Computed values

Formula & Space group & Functional & Bulk modulus [GPa] & expt. \\
\hline
cubic perovskite TlMnCl3 & Pm-3m & RPBE & 27 & - \\
ZnAl2O4 spinel & Fd-3m & B3LYP & 202 & bulk modulus = 204 GPa (spinel, powder, 298 K, isothermal, 3rd-order Birch-Murnaghan fit, K' free, high-pressure X-ray diffraction) \\
D03 Fe$_{3}$Ga & - & MS2 & 164 & - \\
titanite-type CaSi2O5 & C2/c & PBE0, Reuss's bound, as under hydrostatic pressure & 173 & bulk modulus = 178.2 GPa (single crystal, single-crystal X-ray diffraction to 5.9 GPa) \\